[PET-OMAD-S (machine-learned potential)] face-centered cubic Pt, Au(Pt), 1/27 substitution: ΔE_sub = 0.3 eV
[DFT-PBE] Ga2AlP2Sb (space group P3m1), (11-20) surface plane, thickness t = 8.1 Å: specific surface energy = 0.5 J/m²
[LDA+U] monoclinic Li2MnO3, P(O) (site 2 of 2), 1/18 substitution: total magnetic moment per cell = 1 Bohr magnetons, highest spin magnetic moment among all atomic sites = 3.087 Bohr magnetons
[GW (G0W0@PBEsol)] ordered Na0.75Li0.25H (space group Pm-3m): calculated band gap E_g = 5.6 eV
[rev-vdW-DF2] HfPtSe4 (space group P-3m1), neutral Pt(Se) (next to 3 Hf), 24 atoms per supercell: average nearest-neighbor outward relaxation at the defect site = -0.104 Å, largest displacement magnitude among host-lattice atoms = 0.138 Å
[DFT-PBEsol] antifluorite Na2O: volume per atom = 14 Å³/atom; vs observed: volume = 14.25 Å³/atom (diffraction)
[DFT (LDA)] Pb3STe2 (space group I4/mmm) (remark: doubtful: the gap is so narrow that the bands may be inverted): directionally averaged hole effective mass (harmonic mean) = 0.112 m_e
[DFT-PBE] PtTe (space group R-3m), neutral Pt(i), tellurium-rich, 28 atoms/cell (remark: doubtful: it includes the strain energy of another functional's geometry): E_f = 1.5 eV
[DFT-PBEsol] HfSiO4 (space group F-43m), (110) surface plane, thickness t = 8.7 Å: valence band maximum below the vacuum level = 5.9 eV
[DFT-PBEsol] MgZr2O5 (space group Cmcm), (001) surface plane, thickness t = 10.4 Å: calculated minimum direct energy gap = 3.949 eV
[DFT-PBEsol] FeSi2 (space group P4/mmm), neutral B(i), vs. pure elements, 24 atoms/cell (remark: doubtful: it includes the strain energy of another functional's geometry): E_f = 2.5 eV
[PET-OMat-S (machine-learned potential)] zinc-blende ZnSe (space group F-43m), neutral Zn interstitial, 32-atom cell, Se-rich: E_f = 4.0 eV
[DFT-PBEsol] ordered Ga0.5Al0.5As (space group P3m1), neutral Al(As) (site 5 of 6), 36 atoms per supercell (remark: doubtful): total magnetic moment per cell = 0.122 Bohr magnetons, highest spin magnetic moment among all atomic sites = 0.010 Bohr magnetons
[MACE-MPA-0+D3(BJ) (machine-learned potential)] BiSbSeTe2 (space group P21/m), sheet, 2 layers: cleaving energy = 0.5 J/m²
[PET-OMat-S (machine-learned potential)] GeSi5 (space group P-1), Sb(Ge), 1/4 substitution: ΔE_sub = 0.9 eV
[HSE06@PBE] CdCl2 (space group R-3m), free-standing 2D crystal, N = 5 layers: valence band maximum below the vacuum level = 8.9 eV
[r2SCAN+rVV10] CsH2AsO4 (space group P2_1/m): volume per atom = 15 Å³/atom; vs observed: CsH2AsO4 (Fdd2): volume = 15.72 Å³/atom (diffraction)
[DFT-PBEsol] marcasite-type NiAs2, (010) surface plane, thickness t = 14.4 Å: mean density of states in a window of roughly ±0.2 eV centred on E_F = 0.425 states/eV per atom
[rev-vdW-DF2] TaNbS3Se (space group P3m1) (remark: doubtful): mean density of states in a window of roughly ±0.4 eV centred on E_F = 0.667 states/eV per atom
[DFT-PBEsol] ordered Sb2S0.5Se2.5, neutral Vac(Se) (site 1 of 3) in a sheet, 20 atoms per supercell (remark: doubtful): total magnetic moment per cell = 0.195 Bohr magnetons, highest spin magnetic moment among all atomic sites = 0.034 Bohr magnetons
[DFT (r2SCAN)] TiN (space group P6_3/mmc), Cl(N), 1/18 substitution: mean density of states in a window of roughly ±0.4 eV centred on E_F = 0.412 states/eV per atom
[GW (G0W0@PBE)] CdMgZn2O4 (space group Amm2): calculated band gap E_g = 1.7 eV
[DFT-PBE] Hf5C2N3 (space group C2/m), S(N) (site 1 of 2), 1/9 substitution: mean density of states in a window of roughly ±0.4 eV centred on E_F = 0.240 states/eV per atom
[DFT (r2SCAN)] bcc Mo: mean density of states in a window of roughly ±0.2 eV centred on E_F = 0.577 states/eV per atom, average v_F = 8.184 10⁵ m/s